Crystal	Symmetry	Case	experimental value	Method	Result
InSc2Al4N7	R3m	-2% biaxial strain in the (0001) plane	-	GGA-PBEsol	CBM effective mass 0.42 mₑ
face-centered cubic Rh	-	under biaxial strain of -1% in the (110) plane	unstrained Rh (Fm-3m): volume 13.75 Å³/atom (diffraction)	SevenNet-0 (machine-learned potential)	V/N 14.1 Å³/atom
C$_{6}$H$_{8}$B$_{2}$Te$_{4}$	P$\bar{1}$	under 0.5 GPa pressure	-	r2SCAN+D3(BJ)	directionally averaged hole effective mass (harmonic mean) 1.251 mₑ
Pd$_{10}$SeS$_{7}$	P1	-	-	r²SCAN	volumetric mass density 7.387 g/cm^3; mean nearest-neighbour (NN) spacing 2.348 angstrom; cell length a 4.475 angstrom; lattice parameter b 6.493 angstrom; c lattice constant 10.83 angstrom; ⟨d$_{NN}$⟩ (Pd site, 6-fold coordination) 2.516 angstrom